First-principles data

According to PBEsol, Ba2ZnSi2O7 in C2/c (remark: of the electrons alone, at long wavelengths) has a refractive index of 1.80 and an optical anisotropy Δn of 0.0280.
At the PBE level, Pb5(PO4)3Cl in P6_3/m shows a mean atomic volume of 15.9 Å3/atom. Experiment gives Pb5(PO4)3Cl (P63/m) a volume of 15.14 Å³/atom (diffraction).